Computed values

compound, space group, functional, result, measured
NiPS, P21/c, hybrid DFT (HSE06), calculated least direct gap 1.64 eV, -
Bi₂GeO₅, Cmc2₁, hybrid DFT (HSE06), calculated least direct gap 3.85 eV, "Bi2GeO5 (orthorhombic, Cmc21): optical gap 3.35 eV (powder, nanostructure, from absorption edge near 370 nm, nanosheet microflowers, UV-vis diffuse reflectance)"
radium azide (Ra(N₃)₂), P2₁/m, hybrid DFT (HSE06), calculated least direct gap 5.22 eV, -
NaCsTe, P4/nmm, HSEsol, calculated least direct gap 2.93 eV; density 4.02 g/cm³; energy above competing phases -48 meV/atom, -
potassium triborate (KB₃O₅), C2, hybrid DFT (HSE06), calculated least direct gap 6.73 eV; density 2.27 g/cm³, -
Si2Br5, P-1, r²SCAN+D4, calculated least direct gap 2.98 eV, -
cesium oxide (Cs₂O), Fm3̄m, hybrid DFT (HSE06), calculated least direct gap 2.96 eV, "Cs2O (R-3m): smallest direct gap 2.2 eV (powder, 4.2 K, optical absorption)"
VBaCl₃, P2₁/m, r²SCAN+U+rVV10, calculated least direct gap 1.59 eV, -
Na4BaP2, R-3m, hybrid DFT (HSE06), calculated least direct gap 1.62 eV, -
Mo₂AcKO₈, P3̄m1, hybrid DFT (HSE06), calculated least direct gap 6.09 eV; density 3.89 g/cm³, -
NaLiBe2As2, P-3m1, hybrid DFT (HSE06), calculated least direct gap 2.53 eV, -
AuRbO₂, Pmn2₁, r²SCANh, calculated least direct gap 2.60 eV; density 7.83 g/cm³; energy above competing phases 102 meV/atom, "AuRbO2 (KCuO2 type, Cmcm): density 6.2 g/cm³ (X-ray diffraction)"
Al₂Rb₂H₃, C2/m, hybrid DFT (HSE06), calculated least direct gap 1.04 eV, -
Bi₂LuSe₄Cl, C2/m, hybrid DFT (HSE06), calculated least direct gap 2.40 eV, -
TaTl₂CsS₄, I4̄2m, hybrid DFT (HSE06), calculated least direct gap 3.62 eV, -
Li3Cu2Ga5Se10, C222, hybrid DFT (HSE06), calculated least direct gap 2.18 eV, -